Simulation summary

| formula | symmetry | case | method | result | experiment |
|---|---|---|---|---|---|
| ordered RuGe0.25Si0.75 | R3 | +0.5% biaxial strain parallel to (0001) | DFT-PBEsol | lattice constant a 6.692 Å; lattice constant c 8.232 Å; density 8.756 g/cm³; mean distance to the nearest neighbour 2.401 Å; shortest distance from Si to its first shell of neighbours 2.395 Å; longest distance from Si to its first shell of neighbours 2.963 Å | - |
| ordered Hf0.5Ti0.5S2 | P-3m1 | - | PBE+D3(BJ) | lattice constant a 3.499 Å; lattice constant c 11.27 Å; density 4.929 g/cm³; mean distance to the nearest neighbour 2.481 Å; shortest distance from S to its first shell of neighbours 2.442 Å; longest distance from S to its first shell of neighbours 2.520 Å | - |
| rutile NbO2 | - | - | DFT-PBE | lattice constant a 4.949 Å; lattice constant c 2.915 Å; density 5.810 g/cm³; mean distance to the nearest neighbour 2.027 Å | a = 4.84 Å (rutile), density = 5.9 g/cm³ (rutile type) |
| GeBiGaSe4 | I-4m2 | at 2 GPa | DFT-PBE | lattice constant a 5.651 Å; lattice constant c 10.74 Å; density 6.461 g/cm³; mean distance to the nearest neighbour 2.712 Å; shortest distance from Ga to its first shell of neighbours 2.563 Å; longest distance from Ga to its first shell of neighbours 2.831 Å | - |
| 2H-SiC | P63mc | - | DFT-PBE | lattice constant a 3.092 Å; lattice constant c 5.074 Å; density 3.170 g/cm³; mean distance to the nearest neighbour 1.893 Å; shortest distance from Si to its first shell of neighbours 1.893 Å; longest distance from Si to its first shell of neighbours 1.907 Å | a = 3.081, c = 5.039 Å (α, wurtzite), density = 3.2 g/cm³ (2H wurtzite, single crystal, X-ray density, X-ray diffraction) |
| MgScGe2 | Amm2 | +0.8% biaxial strain parallel to (001) | DFT-PBEsol | lattice constant a 3.776 Å; lattice constant b 4.073 Å; lattice constant c 9.939 Å; density 4.661 g/cm³; mean distance to the nearest neighbour 2.667 Å; shortest distance from Sc to its first shell of neighbours 2.766 Å | - |
| InAlSb2 | P3m1 | -0.5% biaxial strain in the (0001) plane | DFT-PBEsol | lattice constant a 4.449 Å; lattice constant c 21.95 Å; density 5.101 g/cm³; mean distance to the nearest neighbour 2.701 Å; shortest distance from Al to its first shell of neighbours 2.652 Å; longest distance from Al to its first shell of neighbours 2.701 Å | - |
| PbSe2O5 | P21/c | uniaxial strain ε = -1.5% along [010] | DFT-r2SCAN | lattice constant a 4.589 Å; lattice constant b 9.389 Å; lattice constant c 12.56 Å; density 5.844 g/cm³; mean distance to the nearest neighbour 1.800 Å; shortest distance from Se to its first shell of neighbours 1.670 Å | PbSe2O5 (P21/c): a = 4.515 Å (295 K, diffraction structure determination, on the paper's own axes); unstrained PbSe2O5 (monoclinic): density = 5.93 g/cm³ (X-ray diffraction) |
| Ga2AlN3 | P3m1 | - | DFT-PBE | lattice constant a 3.182 Å; lattice constant c 7.795 Å; density 5.065 g/cm³; mean distance to the nearest neighbour 1.933 Å | - |
| Hf2TiVN4 | P2/m | -1.6% biaxial strain parallel to (001) | DFT-PBE | lattice constant a 5.234 Å; lattice constant b 3.081 Å; lattice constant c 5.463 Å; density 10.22 g/cm³; mean distance to the nearest neighbour 2.167 Å; shortest distance from Hf to its first shell of neighbours 2.205 Å | - |
| PbZnS2 | P-6m2 | - | rev-vdW-DF2 | lattice constant a 3.886 Å; lattice constant c 17.33 Å; density 4.934 g/cm³; mean distance to the nearest neighbour 2.466 Å; shortest distance from Zn to its first shell of neighbours 2.245 Å; longest distance from Zn to its first shell of neighbours 2.245 Å | - |
| ordered SnZr0.5Ti0.5O3 | Amm2 | - | DFT-r2SCAN | lattice constant a 7.839 Å; lattice constant b 5.816 Å; lattice constant c 6.043 Å; density 5.697 g/cm³; mean distance to the nearest neighbour 1.965 Å; shortest distance from Sn to its first shell of neighbours 2.161 Å | - |
| ordered MgSn0.5Ge0.5O3 | R3 | - | DFT-PBE | lattice constant a 5.180 Å; lattice constant c 14.02 Å; density 5.137 g/cm³; mean distance to the nearest neighbour 1.978 Å; shortest distance from Mg to its first shell of neighbours 2.035 Å; longest distance from Mg to its first shell of neighbours 2.242 Å | - |
| AsB3O6 | C2 | uniaxial strain ε = +2% along [001] | DFT-r2SCAN | lattice constant a 6.961 Å; lattice constant b 5.084 Å; lattice constant c 6.405 Å; density 3.092 g/cm³; mean distance to the nearest neighbour 1.410 Å; shortest distance from As to its first shell of neighbours 1.768 Å | - |
| Sm2Co6NiSi4 | R-3m | - | DFT-PBE | lattice constant a 3.834 Å; lattice constant c 49.44 Å | - |
| Se | P3121 | uniaxial strain ε = +1.5% along [0001] | PBE+D3(BJ) | lattice constant a 4.031 Å; lattice constant c 5.208 Å; density 5.369 g/cm³; mean distance to the nearest neighbour 2.449 Å; shortest distance from Se to its first shell of neighbours 2.449 Å; longest distance from Se to its first shell of neighbours 2.449 Å | unstrained Se (hexagonal, P3121): a = 4.366, c = 4.959 Å (298 K); unstrained Se (hexagonal-rhombohedral, gray, P3121): density = 4.8 g/cm³ |
| TiPd2Te4Se2 | P3m1 | - | PBE+D3(BJ) | lattice constant a 3.848 Å; lattice constant c 16.14 Å; density 7.453 g/cm³; mean distance to the nearest neighbour 2.652 Å | - |
| Sc5InN6 | C2/m | +0.5% biaxial strain parallel to (100) | DFT-PBEsol | lattice constant a 10.51 Å; lattice constant b 3.203 Å; lattice constant c 9.048 Å; density 5.118 g/cm³; mean distance to the nearest neighbour 2.219 Å; shortest distance from Sc to its first shell of neighbours 2.194 Å | - |
| NdNi3C | Pm-3m | external pressure of 1.5 GPa | DFT-PBEsol | lattice constant a 3.953 Å; density 8.931 g/cm³; mean distance to the nearest neighbour 2.140 Å; shortest distance from Nd to its first shell of neighbours 2.795 Å; longest distance from Nd to its first shell of neighbours 2.795 Å; change in volume -0.877 % | - |
| ordered Sn1.5Ge0.5SiN4 | C2 | uniaxial strain ε = +1.6% along [010] | DFT-PBE | lattice constant a 9.800 Å; lattice constant b 7.314 Å; lattice constant c 6.834 Å; density 5.567 g/cm³; mean distance to the nearest neighbour 1.824 Å; shortest distance from Ge to its first shell of neighbours 1.911 Å | - |
| CoPtNi | P3m1 | uniaxial strain ε = +0.75% along [11-20] | DFT-PBEsol | lattice constant a 2.617 Å; lattice constant c 6.200 Å; density 14.05 g/cm³; mean distance to the nearest neighbour 2.481 Å; shortest distance from Ni to its first shell of neighbours 2.412 Å; longest distance from Ni to its first shell of neighbours 2.648 Å | - |
| HfTiSiGe | Pm | -3% biaxial strain in the (001) plane | DFT-PBEsol | lattice constant a 5.015 Å; lattice constant b 3.567 Å; lattice constant c 7.438 Å; density 8.648 g/cm³; mean distance to the nearest neighbour 2.500 Å; shortest distance from Hf to its first shell of neighbours 2.567 Å | - |
| InAlO3 | R32 | -3% biaxial strain parallel to (0001) | DFT-PBEsol | lattice constant a 5.037 Å; lattice constant c 13.98 Å; density 6.154 g/cm³; mean distance to the nearest neighbour 1.952 Å; shortest distance from O to its first shell of neighbours 1.899 Å; longest distance from O to its first shell of neighbours 2.046 Å | - |
| ordered Cd0.5Zn0.5SnO3 | R3 | - | DFT-PBEsol | lattice constant a 5.399 Å; lattice constant c 14.37 Å; density 7.019 g/cm³; mean distance to the nearest neighbour 2.061 Å; shortest distance from Zn to its first shell of neighbours 2.050 Å; longest distance from Zn to its first shell of neighbours 2.286 Å | - |